First-principles data

Formula & Space group & System & Functional & Remark & Result & lab value \\
\hline
tetragonal SrTiO3 & I4/mcm & (100) surface, 11.1 Å film & DFT-HSE06 & - & calculated smallest direct gap 4.039 eV & bulk SrTiO3 (perovskite, I4/mcm): band gap = 3.26 eV (single crystal, 3 K, optical absorption) \\
Pd$_3$Rb$_2$Se$_4$ & Fddd & - & DFT-PBE & doubtful: it includes the strain energy of another functional's geometry & formation energy -0.69 eV/atom & - \\
(010) PdTiSi$_2$ surface & P2$_1$/m & film thickness 7.0 Å & r2SCAN+rVV10 & - & work function 4.62 eV & - \\
α-gallium nitride & - & neutral interstitial hydrogen, +2% biaxial strain in the (0001) plane, 36-atom supercell & DFT-PBEsol & - & largest shift of a host atom 0.684 Å & - \\
Sn$_5$HfC$_6$ & P31m & - & DFT-PBE & - & electron effective mass 0.21 m_e & - \\
TaSiC2 & P3m1 & Nb substituting for Ta (site 1 of 2), under +1.5% of biaxial strain in the (0001) plane (on the ordered crystal's own axes), 1 in 8 & DFT-PBE & - & lattice constant a 3.270 Å; lattice constant c 10.91 Å; mean distance from the doped site to its 4 nearest neighbours 2.101 Å; change in volume per atom 0.005 % & - \\
SnPtS4 & P2/m & sheet, 2 layers & PET-MAD-S 1.6+D3(BJ) (machine-learned potential) & - & cleavage energy 0.39 J/m2 & - \\
10H-lead(II) iodide & - & free-standing 2D crystal, 1L nanosheet & r2SCAN+D3(BJ) & - & ionization potential 6.64 eV & - \\
RhCuAg2 & Cmmm & - & DFT-PBEsol & - & formation energy 0.20 eV/atom & - \\
Sn$_4$S$_5$TeSe$_2$ & Cm & bismuth-for-sulfur substitution (site 4 of 4), 1 in every 10 substituted & DFT-r2SCAN & - & density of states within about 0.4 eV of the Fermi level 0.191 states/eV per atom & - \\
BiSbI$_6$ & P312 & free-standing 2D crystal, 2-layer-thick film & PBE+D3(BJ) & - & cleavage energy 0.21 J/m2 & - \\
(010) GeSi$_3$O$_8$ surface & Immm & film thickness 9.0 Å & PBE+D3(BJ) & - & electron affinity 4.77 eV & - \\
MgCd2Cl6 & P-31m & sheet, 1 layer & revPBE+D3(BJ) & - & electron affinity 3.55 eV & - \\
CoAl2 & - & (001) film, about 8 Å thick, with Ru for the outermost Al & DFT-PBEsol & - & magnetic moment 0.79 μB/atom & - \\
SnSiO4 & Cmmm & - & DFT-PBEsol & - & lattice constant a 6.273 Å; lattice constant b 6.435 Å; lattice constant c 2.954 Å & - \\
(110) NiPdGeSi surface & Pmm2 & film thickness 9.4 Å & DFT-r2SCAN & - & work function 4.74 eV & - \\
Al$_3$Ga$_2$As$_5$ & Cm & lead-for-gallium substitution (site 2 of 2), 1 in every 6 substituted & DFT-r2SCAN & doubtful & net spin moment of the cell 0.249 μB; largest spin moment on one atom 0.026 μB & - \\
Pt$_3$LaSi & Pm & neutral vacancy on the silicon sublattice, relative to the pure elements, supercell of 30 atoms & DFT-r2SCAN & - & formation energy 2.52 eV & - \\
VNbLu$_2$O$_8$ & I$\bar{4}$ & - & HSE06+D3(BJ) & - & calculated widest gap near the Fermi level 4.327 eV; calculated gap between filled and empty levels 4.327 eV & - \\
CsCl-type nickel monoaluminide & - & zinc-for-aluminum substitution, 1 in every 16 substituted & DFT-PBE & doubtful: it includes the strain energy of another functional's geometry & substitution energy 0.83 eV & - \\
Zn$_2$SSe & R3m & neutral vacancy on the zinc sublattice (next to 3 S and 1 Se), relative to the pure elements, supercell of 28 atoms & PBE+D3 & doubtful: it includes the strain energy of another functional's geometry & formation energy 3.59 eV & - \\
TaRu2Al & P4/mmm & - & DFT-PBEsol & - & density of states within about 0.2 eV of the Fermi level 0.235 states/eV per atom; mean Fermi velocity 4.582 10⁵ m/s & - \\
Zr$_4$Hf$_3$C$_2$N$_5$ & I4mm & oxygen-for-nitrogen substitution (next to 1 Hf and 5 Zr), dopant: O, 20% & DFT-PBEsol & - & lattice constant a 3.222 Å; lattice constant c 31.99 Å; mean distance from the doped site to its 6 nearest neighbours 2.298 Å; change in volume per atom -0.053 % & - \\
Zr$_5$C$_2$N$_3$ & R$\bar{3}$m & phosphorus-for-carbon substitution, dopant: P, 16.7% & DFT (LDA) & doubtful: differences from other cells or methods may come from unequal k-meshes, smearings or other settings & density of states within about 0.4 eV of the Fermi level 0.281 states/eV per atom & - \\
ZnCdMgO$_3$ & Cm & - & DFT-r2SCAN & - & mean electronic relative permittivity 4.043; long-wavelength refractive index (mean over directions) 2.011 & - \\
TiHfSi$_4$ & F222 & - & DFT (LDA) & doubtful: it includes the strain energy of another functional's geometry & formation energy -0.60 eV/atom & - \\
Zn$_4$HgAs$_3$ & P4/mmm & neutral arsenic on the mercury site, supercell of 32 atoms & WC & - & density of states within about 0.4 eV of the Fermi level 0.231 states/eV per atom & - \\
La$_2$Be$_3$P$_4$ & P$\bar{6}$m2 & - & DFT-PBE & - & lattice constant a 7.411 Å; lattice constant c 4.222 Å; density 3.545 g/cm³; mean distance to the nearest neighbour 2.303 Å; mean distance from P to its 2 nearest neighbours 2.147 Å & - \\
(11$\bar{2}$0) Cd$_2$MgTe$_3$ surface & P3m1 & film thickness 9.3 Å & DFT-PBE & - & mean distance to the nearest neighbour 2.795 Å; distance between the film's outermost nuclei 7.512 Å; shortest distance between two atoms 2.762 Å & - \\
(001) antipolar orthorhombic hafnia surface & - & film thickness 15.1 Å & DFT-PBE & - & electron affinity 3.81 eV & HfO2 (phase not stated): electron affinity = 2.5 eV \\
Ga3PAs2 & P63mc & (10-10) surface, 3.4 Å film & DFT-PBEsol & - & mean distance to the nearest neighbour 2.353 Å; distance between the film's outermost nuclei 2.079 Å; shortest distance between two atoms 2.293 Å & - \\
PtZrHf$_2$S$_8$ & - & free-standing 2D crystal & DFT-PBEsol & - & electron affinity 5.41 eV & - \\